C5H16NO5P (P-1): theory against experiment

Volume
- calculated, r²SCAN+rVV10: 7.89 Å³/atom
- measured: 8.46 Å³/atom (193 K, diffraction)